Computed values

* Ge9Si in Imm2, no. 44: LDA cell volume per atom 22.5 A^3/atom
* fluorite-type CoSi2 in Fm-3m, no. 225: r²SCAN cell volume per atom 12.5 A^3/atom [experimental value: volume = 12.87 Å³/atom (diffraction)]
* AuInO2 in R-3m, no. 166, -3% uniaxial strain along [11-20]: r²SCAN cell volume per atom 14.6 A^3/atom
* Co3Ge2SiZr3 in P-6, no. 174: MACE-MPA-0 (machine-learned potential) cell volume per atom 15.4 A^3/atom
* 3R-WS2 in R3m, -0.8% uniaxial strain along [11-20]: GFN1-xTB (tight binding) cell volume per atom 16.9 A^3/atom [experimental value: unstrained WS2 (R3m): volume = 17.74 Å³/atom (diffraction)]
* KLuS2 in R-3m, no. 166: r²SCAN cell volume per atom 24.7 A^3/atom [experimental value: volume = 24.61 Å³/atom (301 K, diffraction)]
* La8Te in P-62m, no. 189: PBEsol cell volume per atom 33.8 A^3/atom
* In2GaAlSb4 in R3m: PBEsol cell volume per atom 31.8 A^3/atom
* Ge2SiTa in P-4m2, no. 115: LDA (remark: doubtful: the cell isn't fully relaxed) cell volume per atom 22.5 A^3/atom
* Co2O3Zn in C2/m, no. 12, spins alternating (010) planes: PBE cell volume per atom 9.8 A^3/atom
* KO in P-62m: MACE-MPA-0+D3(BJ) (machine-learned potential) cell volume per atom 18.1 A^3/atom [experimental value: KO (Cmce): volume = 19.10 Å³/atom (diffraction)]
* Na6OSi in P-6m2, no. 187: PBEsol cell volume per atom 22.0 A^3/atom